{"formula": "tetragonal YCuAs2(100) surface", "sg": "P4/nmm, tetragonal", "case": "3.9-Å-thick slab", "xc": "DFT (r2SCAN)", "workfunction [eV]": 4.39}
{"formula": "rutile VO2(100) surface", "sg": "P4_2/mnm, tetragonal", "case": "9.2-Å-thick slab", "experiment": "VO2 (P21/c): work function 4.81 eV", "xc": "DFT (PBE)", "workfunction [eV]": 5.80}
{"formula": "rhombohedral AlBNSb(11-20) surface", "sg": "R3m, rhombohedral", "case": "5.1-Å-thick slab", "xc": "DFT-LDA", "workfunction [eV]": 4.58}
{"formula": "monoclinic WMoC(001) surface", "sg": "P2_1/c, monoclinic", "case": "6.0-Å-thick slab", "xc": "DFT-LDA", "workfunction [eV]": 4.21}
{"formula": "orthorhombic PdSn(001) surface", "sg": "Pnma, orthorhombic", "case": "9.4-Å-thick slab", "xc": "r²SCAN+SOC", "workfunction [eV]": 4.35}
{"formula": "hcp Al(11-20) surface", "case": "15.8-Å-thick slab", "experiment": "Al (phase not stated): work function 4.28 eV (polycrystal or average over low-index faces)", "xc": "DFT (PBEsol)", "workfunction [eV]": 4.17}
{"formula": "ordered BiSbS1.5Te1.5", "case": "lead at the antimony position (Pb_Sb) (site 1 of 2) in a sheet, site fraction 1/4", "xc": "hybrid DFT (HSE06)", "workfunction [eV]": 5.87}
{"formula": "SnGe2S2Se3Te", "case": "isolated sheet", "xc": "DFT (PBE)", "workfunction [eV]": 5.47}
{"formula": "tetragonal ZrTaC2(110) surface", "sg": "P4/mmm, tetragonal", "case": "4.6-Å-thick slab", "xc": "DFT (PBEsol)", "workfunction [eV]": 3.13}
{"formula": "orthorhombic ordered CuSe0.5Te0.5", "sg": "Pmm2, orthorhombic", "case": "isolated sheet, 3-layer", "xc": "PBE+D3(BJ)", "remark": "doubtful", "workfunction [eV]": 5.14}
{"formula": "Hf2ZrS3Se3", "case": "neutral missing sulfur atom (v_S) (next to 2 Hf and 1 Zr) in a sheet, calculated in a cell of 27 atoms", "xc": "DFT (PBEsol)", "workfunction [eV]": 4.95}
{"formula": "GeSb2Se2Te2", "case": "neutral germanium on the antimony site (Ge_Sb) (next to 6 Te) in a sheet, calculated in a cell of 28 atoms", "xc": "hybrid DFT (HSE06)", "remark": "doubtful", "workfunction [eV]": 6.03}
{"formula": "Ag(111) surface", "case": "7.0-Å-thick slab", "experiment": "work function 4.6 eV (fcc, (111) face, 300 K, UPS secondary electron cutoff)", "xc": "PBE+D3", "workfunction [eV]": 4.46}
{"formula": "PtPd3Ni2Si3", "sg": "Amm2", "case": "(010) surface, 10.6 Å film", "xc": "DFT (PBE)", "workfunction [eV]": 4.57}
{"formula": "orthorhombic HfPtGe2(100) surface", "sg": "Pmn2_1, orthorhombic", "case": "5.8-Å-thick slab", "xc": "DFT (r2SCAN)", "workfunction [eV]": 4.44}
{"formula": "rhombohedral Ni3S2(10-11) surface", "case": "12.0-Å-thick slab", "xc": "DFT (r2SCAN)", "workfunction [eV]": 4.65}
{"formula": "ScSbSeTe2", "case": "mercury at the antimony position (Hg_Sb) in a sheet, site fraction 1/7", "xc": "DFT (r2SCAN)", "remark": "doubtful", "workfunction [eV]": 5.17}
{"formula": "orthorhombic ordered Zr0.5Ti0.5Si(100) surface", "sg": "Pmn2_1, orthorhombic", "case": "5.5-Å-thick slab", "xc": "r²SCAN+SOC", "workfunction [eV]": 3.87}
{"formula": "cubic CuAl3(111) surface", "sg": "Pm-3m, cubic", "case": "9.0-Å-thick slab", "xc": "DFT (PBEsol)", "workfunction [eV]": 4.07}
{"formula": "NiAs", "case": "(10-10)-oriented film, thickness ≈ 9 Å, Bi substituted for the outermost As", "xc": "DFT (PBEsol)", "workfunction [eV]": 4.13}
{"formula": "HfZr", "sg": "P-6m2", "case": "(11-20) surface, 4.8 Å film", "xc": "DFT (PBEsol)", "workfunction [eV]": 3.36}
{"formula": "tetragonal MgAg3(100) surface", "sg": "I4/mmm, tetragonal", "case": "4.1-Å-thick slab", "xc": "DFT (r2SCAN)", "workfunction [eV]": 4.08}
{"formula": "tetragonal LaC2(110) surface", "sg": "I4/mmm, tetragonal", "case": "13.8-Å-thick slab", "xc": "DFT (PBE)", "workfunction [eV]": 2.40}
{"formula": "WCoAl", "sg": "P3112", "case": "(0001) surface, 10.7 Å film", "xc": "DFT (PBEsol)", "workfunction [eV]": 4.47}
{"formula": "Pb", "case": "(0001) film, about 12 Å thick, with Sn for the outermost Pb", "xc": "DFT (PBEsol)", "workfunction [eV]": 4.19}
{"formula": "Ti4CS", "sg": "I-4m2", "case": "(100) surface, 8.9 Å film", "xc": "DFT (PBE)", "workfunction [eV]": 3.49}
{"formula": "tetragonal ScNi2Si2(100) surface", "sg": "I4/mmm, tetragonal", "case": "3.8-Å-thick slab", "xc": "DFT (PBE)", "workfunction [eV]": 4.50}
{"formula": "HfTiS2Se2", "sg": "P2/m", "case": "sheet, 2 layers", "xc": "DFT-LDA", "workfunction [eV]": 5.75}
{"formula": "CaNi2Si2", "sg": "I4/mmm", "case": "(100) surface, 8.0 Å film", "xc": "DFT-LDA", "workfunction [eV]": 4.20}
{"formula": "tetragonal ordered Si2.5Ge1.5C(100) surface", "sg": "I-4m2, tetragonal", "case": "7.1-Å-thick slab", "xc": "DFT-LDA", "workfunction [eV]": 4.79}
{"formula": "trigonal PdAgCuIn(11-20) surface", "sg": "P3m1, trigonal", "case": "9.1-Å-thick slab", "xc": "DFT (PBE)", "workfunction [eV]": 4.13}
{"formula": "L11 NiCu(11-20) surface", "case": "4.9-Å-thick slab", "xc": "DFT (PBEsol)", "workfunction [eV]": 4.55}